DFT results

Formula  Symmetry  System  observed  Functional  Remark  Result
rhombohedral PbBi2S4  R-3m  neutral Pb-on-Bi antisite defect, 28-atom simulation cell  -  optB88-vdW  -  calculated largest energy gap near the Fermi level 0.831 eV; calculated E_gap (HOMO-LUMO) 0.000 eV
monoclinic Ag2HgSnS2Se2  C2  -  -  evGW0@r²SCAN  -  calculated largest energy gap near the Fermi level 0.386 eV; calculated E_gap (HOMO-LUMO) 0.386 eV
tetragonal FeCu8  I4/mmm  (001) facet, 3.5 Å slab  -  r2SCAN  not the ground state  calculated electronic band gap 0.00 eV
SrCa2Mg3O6  C2/m  -  -  HSE06  -  ΔE_mix vs. C2/m SrCa5O6 and C2/m SrMg5O6 60.62 meV/atom
tetragonal WRuCu2  P4/mmm  -  -  PBEsol  -  second-order elastic constant C33 279.4 GPa; second-order elastic constant C44 131.7 GPa; Hill-averaged Poisson ratio 0.362; longitudinal acoustic velocity (polycrystalline average) 5.154 km s⁻¹; transverse elastic wave velocity in the polycrystal 2.400 km s⁻¹; Debye temperature from elastic constants 342.0 K
tetragonal La2Y2Ge2O  I4/mmm  (100) facet, 6.8 Å slab  -  PBEsol  -  density of states N(E) averaged over approximately EF ± 0.2 eV 1.066 states/eV per atom
TaIr5  Cmmm  (100) surface, 7.7 Å film  -  r2SCAN  -  density of states N(E) averaged over approximately EF ± 0.2 eV 1.055 states/eV per atom
trigonal Cr2Mn  P-3m1  (10-10) facet, 10.2 Å slab  -  PBEsol  -  density of states N(E) averaged over approximately EF ± 0.2 eV 1.364 states/eV per atom
RbCuO2  C2/c  -  RbCuO2 (Cmcm): volume 19.50 Å³/atom (diffraction)  MACE-MPA-0 (machine-learned potential)  -  volume per atom 20.5 Å^3/atom
tetragonal Sr3Nb2O7  I4/mmm  neutral Nb self-interstitial, 24-atom simulation cell  -  HSE06  -  density of states N(E) averaged over approximately EF ± 0.4 eV 0.194 states/eV per atom
orthorhombic Mo2Si3C5  Imm2  (010) facet, 7.6 Å slab  -  LDA  -  work function φ 5.37 eV
D024 TiPt3  -  Sc atom occupying a Pt lattice site (site 1 of 2), 1 out of 24  -  PBEsol  -  density of states N(E) averaged over approximately EF ± 0.4 eV 0.588 states/eV per atom
ZrPdAg  I4mm  (110) surface, 12.3 Å film  -  MACE-MPA-0 (machine-learned potential)  -  surface energy γ 1.29 J m-2
monoclinic PdAuSn6Sb2  C2  -  -  PET-MAD-S 1.6 (machine-learned potential)  -  volume per atom 25.3 Å^3/atom
Mo3B2  P4/mbm  Cr substituting for Mo (12-fold site), 1 in 18  -  PBEsol  -  ΔE_sub -0.21 eV
TaMoSi  Ima2  -  -  BEEF-vdW  -  density of states N(E) averaged over approximately EF ± 0.2 eV 0.787 states/eV per atom
monoclinic ThPo2Br2  C2/m  -  -  PET-MAD-S 1.6 (machine-learned potential)  -  formation energy from the elements -1.44 eV/atom
Zr2AuAg  P4mm  (110) surface, 7.4 Å film  -  r2SCAN  -  average nearest-neighbor distance 2.825 Å; slab thickness d between the centres of the outermost atoms 5.089 Å; shortest interatomic distance 2.760 Å
Ba2IrO4  I4/mmm  (100) surface, 8.0 Å film  -  SCAN+rVV10  -  work function φ 3.19 eV
tetragonal CaMg2CdTe4  I4/mmm  -  -  PET-MAD-S 1.6 (machine-learned potential)  -  G_VRH 27.56 GPa; Hill Young's modulus EH 68.79 GPa; second-order elastic constant C11 86.50 GPa; second-order elastic constant C12 21.30 GPa; second-order elastic constant C13 25.91 GPa; second-order elastic constant C33 90.61 GPa
tetragonal Ca2Mg3La  P4/mmm  (101) facet, 11.1 Å slab  -  MS-PBEl  -  work function φ 2.94 eV
cubic IrAsTe  P213  -  -  MS2  -  median optical transition energy 3.617 eV
tetragonal ordered Cs0.2Rb0.8Br  I4/mmm  -  -  PBEsol  without LO-TO splitting  ω_max(Γ) 107 1/cm
Mg7Au  Fm-3m  Cd substituting for Mg (next to 12 Mg), 1 in 56  -  r2SCAN  doubtful  density of states N(E) averaged over approximately EF ± 0.4 eV 0.450 states/eV per atom
orthorhombic LaFe2PN  Cmcm  As atom occupying a P lattice site, 1 out of 6  -  PBEsol  doubtful  density of states N(E) averaged over approximately EF ± 0.4 eV 0.751 states/eV per atom; spin polarisation of the electronic states near the Fermi level -0.17 %; largest atomic spin magnetic moment 1.162 μ_B
tetragonal Hf2TiGa2  P4/mbm  (100) facet, 10.4 Å slab  -  HSE06  -  calculated electronic band gap 0.00 eV
tetragonal NpIr2Si2  P4/nmm  -  -  PBEsol  not the ground state  lattice parameter along the a axis 4.081 Å; c-axis length 9.812 Å; theoretical density 13.77 g/cc; average nearest-neighbor distance 2.522 Å; shortest interatomic distance 2.351 Å
Nb4SiC2  Cmcm  Sb substituting for Si, 1 in 6  -  BEEF-vdW  doubtful: it includes the strain energy of another functional's geometry  ΔE_sub 2.18 eV
VPd  Pnma  (100) surface, 9.2 Å film  -  HSE06  -  work function φ 4.23 eV
tetragonal AlTiTaO6  P42nm  (100) facet, 9.2 Å slab  -  AM05  -  calculated electronic band gap 2.42 eV
Mn4GeS8  F-43m  (001) surface, 4.6 Å film  -  LDA  -  work function φ 5.07 eV
thortveitite-type scandium pyrogermanate  -  -  -  HSE06  -  calculated electronic band gap 6.36 eV